crystal, symmetry, case, functional, remark, result, measured
HfV3S4O4, #65, -, r2SCAN meta-GGA, -, magnetic moment per atom 0.3 Bohr magnetons per atom, -
GePt3S4, #47, using the SnPt3S4 cell parameters, DFT-LDA, -, calculated E_gap 0.0 eV, -
In3PSb2, #139, 3 GPa, r2SCAN meta-GGA, -, density of electronic states g(E) within roughly 0.2 eV on either side of the Fermi level 0.517 states/eV per atom, -
anti-NiAs-type niobium nitride, -, -, MACE-MPA-0 (machine-learned potential), -, shear modulus (VRH average) 157.3 GPa; E_Hill 417.5 GPa; relative total energy (I41md phase taken as zero) -10.75 meV atom⁻¹; Poisson's ratio (Voigt–Reuss–Hill average) 0.328; v_L (polycrystal) 8.675 km/s; transverse sound velocity v_t of the polycrystalline aggregate 4.394 km/s, "NbN (hexagonal epsilon, P63/mmc): shear modulus = 201 GPa (ceramic, 300 K, ultrasonic measurements); NbN (hexagonal epsilon-NbN, P63/mmc): Poisson's ratio = 0.272 (ceramic, 300 K, ultrasonic interferometry), longitudinal speed of sound = 8.77 km/s (ceramic, 300 K, ultrasonic interferometry), transverse speed of sound = 4.91 km/s (ceramic, 300 K, ultrasonic interferometry); NbN (ε, hexagonal, P63/mmc): Young's modulus = 480 GPa"
KNbO3, Pm-3m, -, HSE06@PBE, -, calculated smallest direct gap 3.996 eV, -
Fe3NO4F3, #146, -, PBE+U, -, largest atomic spin magnetic moment 3.750 μB, -
tantalum lead germanide (TaPbGe2), #115, -, PET-OMAD-S (machine-learned potential), -, heat of formation 0.7 eV/atom, -
Ta-Pt compound TaPt3, #59, biaxially strained by -1% in the (001) plane, r2SCAN meta-GGA, -, unit-cell edge length a 4.544 Å; b-axis length 5.515 Å; cell length c 4.940 Å; crystallographic density D_x 20.55 g/cm^3; mean nearest-neighbour distance 2.757 Å; distance from platinum to the closest atom in its first coordination shell 2.756 Å, "TaPt3 (Pmmn): a = 4.56, b = 5.538, c = 4.874 Å (diffraction, on the paper's own axes)"
RuCoAl2, P21, -1.5% biaxial strain in the (100) plane, DFT-LDA, -, longest Ru–X distance (X = first-shell neighbor) 2.893 Å; strain perpendicular to the (100) plane 1.350 %, -
Zn2VAs2O9, #108, -, PBE+U, -, largest atomic spin magnetic moment 1.090 μB, -
TiRuO4, P21/c, at 5 GPa, rSCAN, -, magnetic moment per atom 0.0 Bohr magnetons per atom, -
TiSi2, Fm-3m, -, DFT (PBEsol), -, minimum optical phonon frequency ω_min at the Γ point (imaginary modes negative) 187.9 cm^-1, -
Fe-Co-Pd compound Fe5Co4Pd, #83, -, PET-OMat-S (machine-learned potential), without LO-TO splitting, ω_max(Γ) 262 cm^-1, -
ZrTiGe2Si2, #22, -, DFT (PBEsol), -, crystallographic density D_x 5.943 g/cm^3; mean nearest-neighbour distance 2.633 Å; unit-cell edge length a 5.012 Å; b-axis length 8.573 Å; cell length c 8.858 Å; mean distance d_avg of the 10 nearest atoms from the Zr site 2.788 Å, -
rock-salt chromium nitride, -, -, DFT (PBEsol), not the ground state, second-order elastic constant C12 105.8 GPa; second-order elastic constant C44 68.91 GPa; largest atomic spin magnetic moment 1.737 μB; Poisson's ratio (Voigt–Reuss–Hill average) 0.303; v_L (polycrystal) 7.364 km/s; transverse sound velocity v_t of the polycrystalline aggregate 3.917 km/s, "ordered moment = 2.4 μB (for Cr, in the orthorhombic phase below the Néel point, by neutron diffraction); CrN (Fm-3m): Poisson's ratio = 0.22 (film)"
Pt-Cu compound PtCu6, #166, -, r2SCAN meta-GGA, -, cell volume per atom 12 A^3/atom, -
Ag-Cu-Ga compound AgCu2Ga, #216, -, DFT (PBE), -, heat of formation 0.0 eV/atom, -
delafossite CuRhO2, #166, -, DFT (PBE), -, directional harmonic mean hole mass ⟨1/m_h*⟩⁻¹ 2.101 m_e, -
BiRuO3, R3c, -, PET-OMat-S (machine-learned potential), -, second-order elastic constant C44 71.78 GPa; Poisson's ratio (Voigt–Reuss–Hill average) 0.333; v_L (polycrystal) 4.744 km/s; transverse sound velocity v_t of the polycrystalline aggregate 2.372 km/s; θ_D from the mean sound velocity 342.6 K, -
cesium mercury indium bromide (Cs2HgInBr6), #123, -, DFT (PBEsol), -, heat of formation -1.3 eV/atom, -
SnSi7C8, #156, -, PET-MAD-S 1.6 (machine-learned potential), without LO-TO splitting, ω_max(Γ) 923 cm^-1, -
NaScMn4As4, C2/m, "+2% biaxial strain in the (010) plane, other dimensions held", MACE-MPA-0 (machine-learned potential), -, energy difference ΔE with respect to the unstrained lattice 5.545 meV atom⁻¹; mean in-plane stress σ_∥ (positive = tensile) 2.506 GPa, -
hafnium zirconium titanium silicide (HfZrTi2Si8), #38, -, r2SCAN meta-GGA, -, cell volume per atom 15 A^3/atom, -
In4PAs3, #160, -, PET-OMAD-S (machine-learned potential), -, bulk modulus 55 GPa, -